DFT results

tetragonal FrKTl2Cl8 (I-4) by hybrid DFT (HSE06) => calculated VBM–CBM gap 3.77 eV
scheelite-type praseodymium arsenate by hybrid DFT (HSE06) (remark: 4f levels left out) => calculated VBM–CBM gap 6.22 eV
monoclinic Cs3PuCl7 (Cm) by hybrid DFT (HSE06) => calculated VBM–CBM gap 2.26 eV
Rb2PaI6 (Fm-3m) by hybrid DFT (HSE06) => calculated VBM–CBM gap 3.21 eV
tetragonal CsRb2TiF7 (P4/mbm) by DFT (r2SCAN) => calculated VBM–CBM gap 3.45 eV
triclinic Li2CuMgF6 (P1) by hybrid DFT (HSE06) => calculated VBM–CBM gap 4.86 eV
tetragonal CoAt2 (I-42d) by hybrid DFT (HSE06) => calculated VBM–CBM gap 2.77 eV
monoclinic Ca3Ac2PuN6 (C2/m) by DFT (r2SCAN) => calculated VBM–CBM gap 0.65 eV
tetragonal CsLiHgSe2 (I-4m2) by hybrid DFT (HSE06) => calculated VBM–CBM gap 1.76 eV
tetragonal DyCoIn5 (P4/mmm) by DFT (r2SCAN) (remark: 4f levels left out) => calculated VBM–CBM gap 0.00 eV
monoclinic PbMnCl5 (C2/c) by r²SCAN+U+rVV10 => calculated VBM–CBM gap 1.16 eV
triclinic C12H8F3N3O (P-1) by hybrid DFT (HSE06) => calculated VBM–CBM gap 3.71 eV
monoclinic C17H16ClCuN3O2 (P21) by hybrid DFT (HSE06) => calculated VBM–CBM gap 2.94 eV
BaYAuTe3 (Pnma) by hybrid DFT (HSE06) => calculated VBM–CBM gap 1.18 eV
orthorhombic WRu3 (Imm2) by DFT (r2SCAN) => calculated VBM–CBM gap 0.00 eV
orthorhombic Cs2Zn(N3)4 (Pca21) by DFT (r2SCAN) => calculated VBM–CBM gap 4.35 eV
monoclinic InGaBr2 (P21/m) by hybrid DFT (HSE06) => calculated VBM–CBM gap 1.38 eV
orthorhombic BaAu2SnSe4 (I222) by r²SCAN+rVV10 => calculated VBM–CBM gap 0.81 eV
CsPOS2 (Immm) by hybrid DFT (HSE06) => calculated VBM–CBM gap 4.12 eV
Zr2Cr4Si3C3 (C2/c) by hybrid DFT (HSE06) => calculated VBM–CBM gap 0.00 eV
triclinic C16H12BrMnN2O3S (P-1) by hybrid DFT (HSE06) => calculated VBM–CBM gap 2.36 eV
monoclinic CrSiTe4 (C2/m) by hybrid DFT (HSE06) => calculated VBM–CBM gap 0.00 eV
tetragonal Ba4SbP2 (I-42d) by hybrid DFT (HSE06) => calculated VBM–CBM gap 0.00 eV
monoclinic Rb2BaPb2S4 (C2/m) by hybrid DFT (HSE06) => calculated VBM–CBM gap 1.86 eV
MnP3O9 (Cc) by hybrid DFT (HSE06) => calculated VBM–CBM gap 3.48 eV
monoclinic CsPrSiO4 (P21/m) by DFT (r2SCAN) (remark: 4f levels left out) => calculated VBM–CBM gap 5.34 eV
tetragonal KNaOsO4 (I-4) by hybrid DFT (HSE06) => calculated VBM–CBM gap 2.56 eV
Hf2ZrIrN (Cmcm) by DFT (r2SCAN) => calculated VBM–CBM gap 0.00 eV
Ag3BSe4 (Pmn21) by hybrid DFT (HSE06) => calculated VBM–CBM gap 0.00 eV
Li2Ga (Cmcm) by DFT (r2SCAN) => calculated VBM–CBM gap 0.00 eV
orthorhombic PtSbS (Pca21) by hybrid DFT (HSE06) => calculated VBM–CBM gap 0.00 eV [measured: PtSbS (P213): band gap 0 eV (a metal, no gap)]
rhombohedral Tl2SrPbO6 (R3) by DFT (r2SCAN) => calculated VBM–CBM gap 0.37 eV